Computed values

Formula	Symmetry	System	observed	Functional	Remark	Result
Ni₃Pd	P6̄m2, No. 187	-	Ni0.75Pd0.25 (alloy, Fm-3m): saturation moment per atom = 0.59 μB	SCAN	-	net magnetic moment 0.67 μB per atom
WMo5N6	C2/m	-	-	MACE-MPA-0 (machine-learned potential)	-	volume 9.9 Å³ per atom
MgCoBO4	Ccc2	-	-	r2SCAN	-	largest spin moment on one atom 2.830 μB
InBP₂	R3m, No. 160	-	-	LDA	-	density of states within about 0.2 eV of the Fermi level 0.081 states/eV per atom
alpha-Si₃N₄	-	biaxially strained by +1% in the (0001) plane	-	GFN1-xTB (tight binding)	doubtful	hole mass (harmonic mean over directions) 2.513 m_e
ZrNb₃Si₂Ge₂	Pmm2, No. 25	biaxially strained by -1.6% in the (001) plane	-	PBEsol	doubtful	energy relative to the unstrained cell 9.325 meV/atom
PrN	Fm3̄m, No. 225	biaxially strained by -0.5% in the (001) plane	-	SevenNet-0 (machine-learned potential)	-	energy relative to the unstrained cell 0.685 meV/atom; mean in-plane stress, positive in tension -1.249 GPa
AgScO₂	I4₁/amd, No. 141	-	-	vdW-DF	-	formation energy -2.29 eV per atom
GdC₂	I4/mmm, No. 139	-	-	r2SCAN	not the ground state	net magnetic moment 2.34 μB per atom
MgZn₂Se₃	P3m1, No. 156	-	-	GW (G0W0 from PBE)	-	computed smallest direct gap 2.794 eV
Ru11Pt	Pmm2	-	-	GFN1-xTB (tight binding)	-	volume 14.4 Å³ per atom
CdSiCS	P3m1, No. 156	-	-	SevenNet-0 (machine-learned potential)	-	elastic constant C44 37.05 GPa; Poisson's ratio (Hill average) 0.320; longitudinal speed of sound in a polycrystal 6.308 km/s; transverse speed of sound in a polycrystal 3.247 km/s; elastic Debye temperature 429.6 K
NbSiC2	P63mc	-	-	PET-OMat-S (machine-learned potential)	without LO-TO splitting	highest zone-center phonon frequency 695 cm⁻¹
ZrWS₄	P2/m, No. 10	at a pressure of 1.5 GPa	-	rev-vdW-DF2	-	longest distance from Zr to its first shell of neighbours 2.539 Å; change in volume -3.193 %
Cd₃Se₂Te	Cmc2₁, No. 36	-	-	PET-OMAD-S+D3(BJ) (machine-learned potential)	without LO-TO splitting	highest zone-center phonon frequency 200 cm⁻¹
Cd₅HgTe₆	C2/m, No. 12	at a pressure of 4 GPa	-	PET-MAD-S 1.6 (machine-learned potential)	-	volume 26.4 Å³ per atom